| Crystal | Space group | Case | Method | Remark | Mean atomic volume [Å^3/atom] | expt. |
|---|---|---|---|---|---|---|
| ordered MgIn₀.₅Al₁.₅O₄ | R3̄m, no. 166 | - | PET-OMat-S (machine-learned potential) | - | 11 | - |
| Fe1 Nb1 O4 | Pnc2, no. 30 | - | DFT (PBEsol) | not the ground state | 11 | Fe1 Nb1 O4 (P2/c): volume = 10.82 Å³/atom (diffraction) |
| C1 Si2 Sn1 | Fmm2, no. 42 | - | PET-MAD-S 1.6 (machine-learned potential) | - | 19 | - |
| trigonal Se | P3₁21, no. 152 | - | PET-OMat-S+D3(BJ) (machine-learned potential) | doubtful: it relaxed to a cell whose proportions differ from the given one's by over 8% | 25 | volume = 26.10 Å³/atom (diffraction) |
| Gd1 O4 V1 | P4/nbm, no. 125 | - | r2SCAN meta-GGA | - | 12 | Gd1 O4 V1 (I41/amd): volume = 13.86 Å³/atom (293 K, diffraction) |
| S3 Se2 Te1 Zr3 | P3m1, no. 156 | under biaxial strain of -0.8% in the (0001) plane | HSE06+D3(BJ) | - | 23 | - |
| Se2 Te1 Zn3 | Imm2, no. 44 | under biaxial strain of +3% in the (001) plane | DFT (PBEsol) | - | 25 | - |
| In1 N3 Sc1 Y1 | I4mm, no. 107 | under biaxial strain of +1.6% in the (001) plane | DFT (PBEsol) | - | 13 | - |
| Ni2 Rh1 Sc1 | P4/mmm, no. 123 | - | r2SCAN meta-GGA | - | 13 | - |
| Cl6 N1 S2 Sb1 | Immm, no. 71 | - | r²SCAN+D3(BJ) | - | 26 | volume = 26.22 Å³/atom (diffraction) |
| Ir1 Pt1 Ta1 Zn1 | I4̄m2, no. 119 | - | r²SCAN+rVV10 | - | 15 | - |
| LT-TiPtGe | - | under biaxial strain of +3% in the (110) plane | r2SCAN meta-GGA | - | 18 | - |
| Au1 Pd2 Zr1 | I4/mmm, no. 139 | 20 GPa | PET-OMat-S (machine-learned potential) | - | 15 | - |
| Sc2In2S | R-3m | - | vdW-DF2 | - | 25 | - |
| Mo6SnPt | Pm-3 | - | r2SCAN meta-GGA | - | 16 | - |
| ordered Cs₀.₇₅K₀.₂₅I | Cmmm, no. 65 | - | HSE06 hybrid DFT | - | 56 | - |
| Ag1 Ge1 Hg1 Na1 S1 Se3 | P1, no. 1 | - | DFT (PBEsol) | - | 26 | - |
| Na5InO4 | C2/m | - | vdW-DF-cx | - | 16 | - |
| W2Mo4Co3Ru | Amm2 | - | r2SCAN meta-GGA | - | 14 | - |
| LaAuGa6 | P4/mmm | - | DFT (PBEsol) | - | 19 | - |
| L12 VPt₃ | - | - | r2SCAN meta-GGA | - | 15 | volume = 14.49 Å³/atom (diffraction) |
| Mo6 Ta1 | R3̄m, no. 166 | under biaxial strain of -1% in the (0001) plane | r2SCAN meta-GGA | - | 16 | - |
| Cu1 Ni1 | Pmmn, no. 59 | - | HSE06 hybrid DFT | doubtful | 12 | - |
| Al2 Mg1 Se4 | I4̄2m, no. 121 | - | PET-OMat-S (machine-learned potential) | - | 26 | - |